Benchmark for Ba2CdTe3 (Pnma)

Volume: calculated: r²SCAN+rVV10 37.38 Å³/atom; r²SCANh 38.18 Å³/atom; MACE-MPA-0 (machine-learned potential) 38.84 Å³/atom; DFT (PBEsol) 36.23 Å³/atom; r2SCAN meta-GGA 38.3 Å³/atom | expt.: 37.20 Å³/atom (293 K, diffraction)